Relaxed structures from a DFT study of Fe on Ba's site in BaTiO3 (R3m)

They can include metastable forms and reference structures, such as a clean host or a free molecule. Learned potentials proposed many of the starting structures, and made any amorphous part.

A periodic cell (Ba11FeO36Ti12, charge -1, net moment 1 μB), relaxed in DD-RSH-CAM with forces of up to 0.18 eV/Å left:
60
Lattice="-5.6797 6.5584 -4.6628 2.8399 8.198 4.6628 5.6797 6.5584 -4.6628" pbc="T T T"
Ba 0.036 9.839 -6.968
O 2.795 9.871 -6.984
O -2.873 9.779 -6.892
O 1.483 17.3 -6.854
O 1.384 12.308 -6.818
O -0.028 14.693 -6.827
Ti 0.044 13.108 -5.961
Ti -2.78 8.252 -5.829
O 4.125 9.021 -4.694
Ba 2.85 11.476 -4.653
O -2.986 6.539 -4.566
O 2.782 6.526 -4.611
O -1.446 8.993 -4.577
O 1.338 9.023 -4.567
Ba -2.819 11.46 -4.647
O 1.457 13.97 -4.559
O 4.21 14.002 -4.577
Ba 0.039 16.374 -4.61
O 2.845 16.425 -4.564
O -0.036 11.399 -4.547
Ti 2.938 14.784 -3.554
Ti 0.087 9.787 -3.522
Ti 5.726 9.765 -3.538
Ba 0.17 13.034 -2.44
Ba 0.05 3.237 -2.289
O -1.439 5.771 -2.302
O 1.358 5.788 -2.258
Ba -2.846 8.172 -2.348
O -0.023 8.213 -2.26
Ba 2.859 8.193 -2.341
O 1.434 10.634 -2.262
Ba 5.73 13.136 -2.325
O 4.201 15.556 -2.29
O 4.204 5.72 -2.235
O -1.484 10.723 -2.194
O 4.232 10.669 -2.237
O 2.861 13.057 -2.246
O 1.333 15.598 -2.203
O -2.838 13.196 -2.112
O -1.484 15.537 -2.133
Ti 0.026 6.47 -1.231
Ti -2.822 11.422 -1.204
Ti 2.982 11.491 -1.206
Ti 5.827 16.346 -1.164
Fe -1.865 14.212 -0.714
O -0.044 5.041 -0.023
Ba 0.039 9.825 -0.012
O 4.222 12.274 0.044
Ba 2.85 14.752 -0.016
O 1.43 2.546 0.081
O 1.471 7.401 0.107
O 4.205 7.395 0.146
O 2.869 9.808 0.112
O 1.341 12.333 0.097
O 7.003 12.292 0.13
O -1.476 12.442 0.099
Ti 2.868 8.19 1.081
Ti 5.823 13.185 1.093
Ti 0.067 13.039 1.173
O 1.318 9.074 2.362

A periodic cell (Ba11FeO36Ti12, charge -1, net moment 3 μB), relaxed in DD-RSH-CAM with forces of up to 0.13 eV/Å left:
60
Lattice="-5.6797 6.5584 -4.6628 2.8399 8.198 4.6628 5.6797 6.5584 -4.6628" pbc="T T T"
Ba 0.045 9.845 -6.968
O 2.804 9.861 -6.98
O -2.862 9.786 -6.894
O 1.478 17.289 -6.861
O 1.375 12.313 -6.831
O -0.025 14.704 -6.827
Ti 0.052 13.128 -5.949
Ti -2.765 8.255 -5.833
O 4.131 9.021 -4.689
Ba 2.856 11.484 -4.656
O -2.965 6.529 -4.569
O 2.785 6.531 -4.608
O -1.45 8.99 -4.589
O 1.347 9.022 -4.575
Ba -2.815 11.465 -4.646
O 1.441 13.956 -4.562
O 4.203 13.997 -4.584
Ba 0.033 16.381 -4.609
O 2.837 16.421 -4.567
O -0.029 11.402 -4.546
Ti 2.934 14.793 -3.558
Ti 0.099 9.798 -3.522
Ti 5.73 9.769 -3.528
Ba -2.837 8.164 -2.351
Ba 0.124 13.061 -2.405
Ba 0.061 3.233 -2.297
O -1.429 5.761 -2.3
O 1.364 5.785 -2.259
O -0.021 8.209 -2.265
Ba 2.864 8.192 -2.335
O 1.426 10.629 -2.271
Ba 5.731 13.136 -2.331
O 4.194 15.548 -2.298
O 4.205 5.723 -2.238
O -1.482 10.71 -2.198
O 4.23 10.666 -2.247
O 2.848 13.047 -2.244
O -1.478 15.54 -2.156
O 1.34 15.597 -2.212
O -2.84 13.178 -2.122
Ti 0.029 6.467 -1.228
Ti -2.819 11.418 -1.214
Ti 2.978 11.501 -1.208
Ti 5.836 16.353 -1.151
Fe -1.995 14.297 -0.618
O -0.032 5.032 -0.022
Ba 0.039 9.82 -0.009
O 4.225 12.27 0.035
Ba 2.851 14.751 -0.01
O 1.418 2.518 0.077
O 1.468 7.403 0.102
O 4.206 7.39 0.136
O 2.864 9.797 0.108
O 1.351 12.319 0.096
O 7.018 12.311 0.129
O -1.463 12.422 0.097
Ti 2.873 8.191 1.075
Ti 5.832 13.194 1.104
Ti 0.076 13.031 1.167
O 1.328 9.063 2.378

A periodic cell (Ba11FeO36Ti12, charge -2), relaxed in DD-RSH-CAM with forces of up to 0.11 eV/Å left:
60
Lattice="-5.6797 6.5584 -4.6628 2.8399 8.198 4.6628 5.6797 6.5584 -4.6628" pbc="T T T"
O 1.374 17.121 -6.974
O -2.848 9.723 -6.866
O 2.872 9.76 -6.909
O -1.441 12.227 -6.876
O 1.404 12.229 -6.921
O -0.006 14.654 -6.812
Ti 0.025 13.076 -5.968
Ti 2.767 8.243 -5.852
Ti -2.761 8.221 -5.83
Ba 2.837 11.462 -4.653
O -2.773 6.472 -4.57
O 2.808 6.466 -4.561
O -4.36 8.873 -4.594
O 4.352 8.878 -4.6
O -1.445 8.966 -4.624
O 1.49 8.958 -4.643
O 0.003 11.399 -4.568
O 1.466 13.883 -4.587
O 4.25 13.918 -4.59
O 2.841 16.303 -4.567
O 1.39 18.783 -4.585
Ti 2.813 14.748 -3.584
Ti -0.057 9.887 -3.485
Ti 5.685 9.922 -3.456
Ba 0.019 3.461 -2.454
Ba -2.891 8.188 -2.352
Ba 2.882 8.161 -2.362
O -1.428 10.617 -2.274
O 1.457 10.648 -2.256
O 4.259 10.581 -2.294
O -2.844 12.974 -2.291
Ba 5.713 13.14 -2.31
Ba -0.033 13.151 -2.321
O 1.394 15.532 -2.278
O 4.331 15.557 -2.27
Ba 2.835 18.036 -2.341
O -1.388 5.765 -2.227
O 1.355 5.789 -2.168
O -0.003 8.172 -2.25
O 2.865 13.035 -2.248
O -1.504 15.517 -2.138
Ti -0.044 6.613 -1.251
Ti 2.753 11.507 -1.219
Ti -2.753 11.554 -1.189
Fe -0.01 1.131 -0.758
Ba 2.828 4.927 -0.001
Ba 0.001 9.835 0.018
Ba 5.666 9.83 0.007
O -1.393 12.231 0.05
O 1.452 12.246 0.002
Ba 2.86 14.742 -0.015
O -0.01 4.819 0.117
O 1.423 7.417 0.133
O 4.203 7.379 0.131
O 2.848 9.775 0.114
O 4.33 12.295 0.104
Ti 5.816 13.14 1.031
Ti 2.842 8.197 1.094
Ti -0.103 13.171 1.085
O 1.5 8.971 2.528

A periodic cell (Ba11FeO36Ti12, charge -2, net moment 4 μB), relaxed in DD-RSH-CAM with forces of up to 0.14 eV/Å left:
60
Lattice="-5.6797 6.5584 -4.6628 2.8399 8.198 4.6628 5.6797 6.5584 -4.6628" pbc="T T T"
O -2.856 9.728 -6.892
O 2.875 9.777 -6.928
O -1.447 12.235 -6.882
O 1.364 12.269 -6.843
O -0.022 14.654 -6.827
Ti -0.017 13.049 -5.971
Ti 2.782 8.258 -5.866
Ti -2.76 8.207 -5.832
O -1.501 8.942 -4.662
O 1.52 8.954 -4.675
Ba -0.007 16.375 -4.658
O -2.799 6.504 -4.603
O 2.837 6.455 -4.564
O -4.345 8.891 -4.599
O 4.331 8.896 -4.612
O -0.019 11.433 -4.585
Ba 2.84 11.474 -4.642
O 4.246 13.944 -4.573
O 1.374 18.779 -4.588
O 1.474 13.907 -4.543
O 2.814 16.297 -4.548
Ti 2.824 14.739 -3.604
Ti -2.887 4.984 -3.531
Ti -0.012 9.871 -3.497
Ti 5.679 9.939 -3.449
Ba 0.042 3.386 -2.39
Ba -2.898 8.2 -2.358
Ba 2.892 8.174 -2.369
O 4.282 10.596 -2.311
O 7.037 10.568 -2.319
O -2.87 13 -2.274
Ba -0.03 13.151 -2.317
Ba 5.716 13.152 -2.318
O 1.389 15.537 -2.263
O 4.335 15.576 -2.255
Ba 2.829 18.029 -2.345
O -1.36 5.78 -2.198
O 1.371 5.78 -2.197
O 0.01 8.169 -2.248
O -1.516 10.635 -2.231
O 1.51 10.667 -2.238
O 2.891 13.051 -2.242
O -1.489 15.505 -2.182
Ti -0.002 6.595 -1.261
Ti 2.762 11.528 -1.199
Ti -2.747 11.579 -1.174
Fe -0.002 0.952 -0.652
Ba 2.827 4.905 0.009
Ba -0.004 9.843 0.008
O -1.476 12.175 0.004
O 1.518 12.236 -0.008
Ba 2.855 14.75 -0.016
O -0.006 4.843 0.106
O 1.425 7.412 0.11
O 4.196 7.37 0.129
O 2.864 9.771 0.099
O 4.33 12.292 0.094
Ti 5.783 13.123 1.032
Ti 2.839 8.205 1.078
O 1.481 8.979 2.484

A periodic cell (Ba11FeO36Ti12, charge -1, net moment 5 μB), relaxed in DD-RSH-CAM with forces of up to 0.12 eV/Å left:
60
Lattice="-5.6797 6.5584 -4.6628 2.8399 8.198 4.6628 5.6797 6.5584 -4.6628" pbc="T T T"
Ba 0.048 9.885 -6.97
O -2.859 9.773 -6.879
O 1.364 12.356 -6.858
O -0.013 14.795 -6.879
O 1.456 17.286 -6.859
Ti 0.094 13.228 -5.938
Ti -2.724 8.221 -5.842
O -2.97 6.569 -4.594
O -1.457 8.946 -4.606
O 1.375 9.009 -4.578
O 4.285 9.116 -4.558
Ba -2.813 11.473 -4.641
Ba 2.867 11.508 -4.648
O 1.342 13.929 -4.637
O 4.172 13.969 -4.572
Ba 0.008 16.409 -4.609
O 2.82 16.4 -4.57
O 2.782 6.48 -4.532
O -0.031 11.364 -4.543
Ti 5.674 9.785 -3.618
Ti 3.034 5.016 -3.501
Ti 0.121 9.85 -3.523
Ti 2.943 14.817 -3.527
Ba -2.824 8.182 -2.36
Ba 0.092 13.067 -2.411
O -2.871 3.385 -2.342
O -1.406 5.76 -2.268
Ba 2.875 8.205 -2.323
O 1.352 10.584 -2.3
O 2.801 13.048 -2.255
Ba 5.734 13.136 -2.3
O 4.153 15.523 -2.335
O 1.36 5.741 -2.213
O 4.209 5.731 -2.229
O -0.008 8.129 -2.219
O -1.494 10.676 -2.201
O 4.203 10.68 -2.222
O -1.477 15.54 -2.156
O 1.353 15.573 -2.246
O -2.831 13.142 -2.122
Ti 0.03 6.509 -1.248
Ti -2.844 11.422 -1.223
Ti 2.982 11.53 -1.175
Ti 5.77 16.344 -1.16
Fe -2.004 14.301 -0.625
Ba 0.027 9.823 0.001
O 4.173 12.252 0.024
Ba 2.863 14.74 0.008
O 1.378 2.561 0.122
O -0.018 4.942 0.096
O 1.446 7.381 0.111
O 4.189 7.404 0.116
O 2.822 9.797 0.095
O 1.346 12.328 0.076
O 7.032 12.289 0.14
O -1.454 12.426 0.094
Ti 2.828 8.221 1.085
Ti 0.06 13.026 1.166
O 1.372 9.034 2.355
Ba 2.889 11.42 2.36

A periodic cell (Ba11FeO36Ti12, charge +1, net moment 5 μB), relaxed in HSE06:
60
Lattice="-5.6797 6.5584 -4.6628 2.8399 8.198 4.6628 5.6797 6.5584 -4.6628" pbc="T T T"
Ba 0.042 9.861 -6.979
O 2.802 9.887 -6.983
O -2.876 9.781 -6.893
O -0.036 14.768 -6.886
O 1.484 17.282 -6.862
O 1.349 12.344 -6.843
Ti -0.039 13.136 -6.039
Ti -2.712 8.26 -5.84
Ba 0.012 6.559 -4.658
Ba 2.85 11.481 -4.664
O 2.791 6.543 -4.6
O -3.059 6.554 -4.614
O -1.468 8.976 -4.576
O 4.225 9.066 -4.602
Ba -2.846 11.462 -4.645
Ba 0.022 16.385 -4.638
O 2.882 16.446 -4.556
O 1.353 9.04 -4.544
O -0.031 11.4 -4.549
O -1.45 13.948 -4.534
O 1.5 14.013 -4.543
O 4.231 13.98 -4.549
Ti 5.644 9.756 -3.657
Ti 2.894 14.735 -3.584
Ti 0.096 9.868 -3.542
Ba -2.869 8.17 -2.357
Ba 0.142 13.057 -2.423
O -1.453 5.763 -2.29
Ba 2.839 8.203 -2.347
O 1.419 10.645 -2.251
Ba 5.735 13.088 -2.339
O 4.216 5.744 -2.235
O 1.346 5.763 -2.221
O -0.017 8.142 -2.2
O -1.459 10.706 -2.207
O 4.211 10.678 -2.21
O 2.863 13.086 -2.237
O 1.362 15.599 -2.209
O 4.289 15.609 -2.216
O -2.805 13.229 -2.07
O -1.507 15.486 -2.096
Ti 0.041 6.548 -1.249
Ti -2.818 11.365 -1.198
Ti 2.955 11.5 -1.223
Ti 5.741 16.255 -1.205
Fe -1.98 14.286 -0.634
Ba 0.039 9.82 0.004
O 1.356 2.525 0.107
O -0.046 4.889 0.093
O 1.459 7.361 0.119
O 2.86 9.797 0.129
O 1.337 12.346 0.09
O 4.241 12.302 0.073
O 7.007 12.307 0.129
O -1.502 12.513 0.067
Ti 2.871 8.184 1.057
Ti 5.765 13.142 1.06
Ti 0.103 13.024 1.226
O 1.338 9.064 2.406
Ba 2.886 11.43 2.353

A periodic cell (Ba11FeO36Ti12, charge -2, net moment 4 μB), relaxed in HSE06 with forces of up to 0.12 eV/Å left:
60
Lattice="-5.6797 6.5584 -4.6628 2.8399 8.198 4.6628 5.6797 6.5584 -4.6628" pbc="T T T"
O -2.858 9.743 -6.893
O 2.877 9.783 -6.926
O -1.448 12.238 -6.88
O 1.374 12.267 -6.853
O -0.018 14.669 -6.833
Ti -0.013 13.06 -5.977
Ti 2.778 8.256 -5.86
Ti -2.759 8.216 -5.831
O -1.494 8.947 -4.659
O 1.514 8.959 -4.668
O -2.789 6.503 -4.598
O 2.826 6.463 -4.564
O -4.341 8.884 -4.61
O 4.329 8.884 -4.621
O -0.011 11.431 -4.583
Ba -2.84 11.466 -4.641
Ba 2.838 11.474 -4.637
O 4.246 13.942 -4.573
O 2.813 16.308 -4.554
O 1.375 18.778 -4.587
O 1.467 13.911 -4.546
Ti 2.826 14.739 -3.604
Ti -2.886 4.985 -3.529
Ti -0.01 9.874 -3.495
Ti 5.681 9.937 -3.441
Ba 0.034 3.385 -2.393
Ba -2.89 8.197 -2.354
Ba 2.889 8.173 -2.363
O 0.012 8.167 -2.253
O 4.282 10.588 -2.322
O 7.038 10.566 -2.325
O -2.872 13.002 -2.278
Ba -0.035 13.145 -2.311
Ba 5.709 13.147 -2.306
O 1.387 15.54 -2.264
O 4.328 15.573 -2.259
Ba 2.838 18.036 -2.34
O -1.367 5.773 -2.208
O 1.38 5.771 -2.201
O -1.5 10.629 -2.23
O 1.499 10.662 -2.239
O 2.883 13.055 -2.243
O -1.495 15.502 -2.186
Ti 0.001 6.583 -1.258
Ti 2.76 11.527 -1.19
Ti -2.74 11.579 -1.168
Fe -0.001 0.956 -0.66
Ba -0.004 9.841 0.014
Ba 5.667 9.823 0.008
O -1.469 12.184 0.011
O 1.504 12.237 -0.005
Ba 2.858 14.749 -0.011
O -0.004 4.846 0.093
O 1.422 7.403 0.109
O 4.205 7.369 0.123
O 2.86 9.775 0.094
O 4.319 12.284 0.094
Ti 5.774 13.123 1.032
Ti 2.845 8.2 1.079
O 1.484 8.97 2.482

A periodic cell (Ba11FeO36Ti12, charge +1, net moment 3 μB), relaxed in DD-RSH-CAM:
60
Lattice="-5.6797 6.5584 -4.6628 2.8399 8.198 4.6628 5.6797 6.5584 -4.6628" pbc="T T T"
Ba 0.028 9.871 -6.976
O 2.792 9.897 -6.984
O -2.884 9.771 -6.88
O 1.485 17.295 -6.856
O 1.358 12.339 -6.811
Ti -0.033 13.138 -6.06
Ti -2.727 8.267 -5.832
Ba 2.855 11.475 -4.661
O 2.779 6.542 -4.611
O -3.096 6.552 -4.599
O -1.471 8.964 -4.571
O 4.228 9.079 -4.61
Ba -2.839 11.464 -4.644
Ba 0.026 16.383 -4.638
O 2.882 16.456 -4.555
O 1.347 9.034 -4.535
O -0.036 11.376 -4.542
O 1.511 14.027 -4.538
O 4.23 13.993 -4.543
Ti 5.648 9.756 -3.663
Ti 2.91 14.739 -3.576
Ti 0.09 9.84 -3.543
Ti -2.741 4.838 -3.424
Ba 0.203 13.016 -2.485
Ba 2.849 8.198 -2.358
O -1.46 5.761 -2.292
Ba -2.88 8.175 -2.346
O 1.426 10.64 -2.254
Ba 5.734 13.092 -2.33
O 4.215 5.745 -2.235
O 1.337 5.769 -2.216
O -0.018 8.138 -2.199
O 5.646 8.213 -2.224
O -1.474 10.717 -2.187
O 4.206 10.684 -2.2
O 2.867 13.088 -2.243
O 1.342 15.604 -2.19
O 4.281 15.618 -2.216
O -1.523 15.476 -2.058
O -2.804 13.247 -2.042
Ti 0.042 6.54 -1.245
Ti -2.831 11.362 -1.184
Ti 2.961 11.492 -1.217
Ti 5.741 16.262 -1.218
Fe -1.784 14.158 -0.785
Ba 0.039 9.827 -0.004
Ba 2.855 14.748 -0.002
O 1.37 2.571 0.116
O -0.05 4.902 0.089
O 1.459 7.366 0.121
O 4.212 7.403 0.143
O 2.863 9.8 0.133
O 4.231 12.303 0.073
O 6.979 12.282 0.135
O 1.317 12.357 0.102
O -1.522 12.538 0.077
Ti 5.767 13.152 1.049
Ti 2.855 8.191 1.057
O 1.307 9.081 2.373
Ba 2.882 11.425 2.359

A periodic cell (Ba11FeO36Ti12, charge +1, net moment 5 μB), relaxed in DD-RSH-CAM:
60
Lattice="-5.6797 6.5584 -4.6628 2.8399 8.198 4.6628 5.6797 6.5584 -4.6628" pbc="T T T"
Ba 0.038 9.866 -6.979
O 2.805 9.892 -6.981
O -2.875 9.773 -6.887
O 1.492 17.286 -6.855
O 1.34 12.348 -6.841
Ti -0.046 13.139 -6.049
Ti -2.713 8.258 -5.84
Ba 2.849 11.482 -4.666
O 2.785 6.546 -4.6
O -3.06 6.551 -4.608
O -1.468 8.972 -4.576
O 4.224 9.071 -4.601
Ba -2.843 11.456 -4.646
Ba 0.029 16.387 -4.642
O 2.884 16.446 -4.555
O 1.346 9.04 -4.539
O -0.031 11.392 -4.543
O -1.458 13.953 -4.534
O 1.507 14.018 -4.535
O 4.23 13.984 -4.545
Ti 5.642 9.756 -3.661
Ti 2.902 14.738 -3.586
Ti 0.092 9.863 -3.545
Ba -2.873 8.172 -2.354
Ba 2.834 8.207 -2.351
Ba 0.164 13.041 -2.444
O -1.455 5.759 -2.289
O 1.419 10.647 -2.256
Ba 5.735 13.088 -2.335
O 1.338 5.767 -2.218
O 4.211 5.752 -2.24
O -0.018 8.135 -2.2
O 5.636 8.207 -2.225
O -1.462 10.706 -2.197
O 4.204 10.68 -2.208
O 2.859 13.083 -2.24
O 1.359 15.602 -2.202
O 4.294 15.614 -2.217
O -2.799 13.227 -2.063
O -1.504 15.48 -2.09
Ti 0.038 6.544 -1.25
Ti -2.814 11.364 -1.194
Ti 2.958 11.5 -1.225
Ti 5.74 16.261 -1.211
Fe -1.956 14.268 -0.649
Ba 0.042 9.823 0.001
Ba 2.855 14.752 -0.002
O 1.35 2.525 0.11
O -0.044 4.885 0.092
O 1.461 7.364 0.12
O 2.862 9.792 0.129
O 1.335 12.348 0.098
O 4.243 12.299 0.068
O 7.003 12.314 0.133
O -1.501 12.516 0.072
Ti 2.87 8.184 1.057
Ti 5.763 13.15 1.054
Ti 0.105 13.027 1.223
O 1.334 9.067 2.409
Ba 2.89 11.427 2.35

A periodic cell (Ba11FeO36Ti12, charge -2, net moment 4 μB), relaxed in DD-RSH-CAM with forces of up to 0.15 eV/Å left:
60
Lattice="-5.6797 6.5584 -4.6628 2.8399 8.198 4.6628 5.6797 6.5584 -4.6628" pbc="T T T"
O -2.826 9.782 -6.922
O 2.841 9.764 -6.878
O -1.397 12.266 -6.865
O 1.424 12.269 -6.901
O 1.494 17.21 -6.861
O -0.004 14.697 -6.844
Ti 0.014 13.084 -6.017
Ba 2.857 11.48 -4.669
O -2.777 6.478 -4.59
O -4.35 8.843 -4.619
O 4.258 8.851 -4.634
O 1.415 9.02 -4.554
O 0.017 11.411 -4.558
O 1.48 13.91 -4.603
O 4.261 13.923 -4.571
O 2.868 16.321 -4.567
Ba -0.008 16.388 -4.642
O 1.386 18.806 -4.583
O 2.792 6.46 -4.538
O -1.346 9.033 -4.538
Ti -0.004 9.84 -3.582
Ti 2.772 14.779 -3.57
Ti 5.666 9.861 -3.48
Ba 0.01 3.403 -2.399
Ba 2.844 8.153 -2.358
Ba -0.015 13.127 -2.359
Ba 2.84 18.019 -2.366
Ba -2.849 8.193 -2.349
O -2.845 13.009 -2.28
Ba 5.691 13.143 -2.34
O 1.502 15.493 -2.344
O -1.387 5.77 -2.218
O 1.37 5.769 -2.19
O 0.005 8.162 -2.219
O -1.424 10.67 -2.235
O 1.44 10.662 -2.224
O 4.187 10.652 -2.188
O 2.851 13.028 -2.222
O 4.333 15.569 -2.218
Ti -2.835 11.52 -1.277
Ti 2.822 11.464 -1.26
Ti -0.035 6.573 -1.218
Ti 0.004 16.407 -1.177
Ti 5.67 16.42 -1.221
Fe -0.011 0.952 -0.67
Ba 2.812 4.905 -0.027
Ba -0.001 9.813 -0.002
Ba 2.859 14.735 -0.015
O -0.014 4.868 0.097
O 1.446 7.388 0.118
O 4.219 7.374 0.088
O 2.83 9.782 0.114
O -1.36 12.262 0.084
O 1.385 12.296 0.108
O 4.303 12.295 0.112
Ti -0.072 13.14 1.017
Ti 5.758 13.098 1.04
Ti 2.871 8.193 1.06
O 4.135 8.914 2.43
O 1.419 8.975 2.495
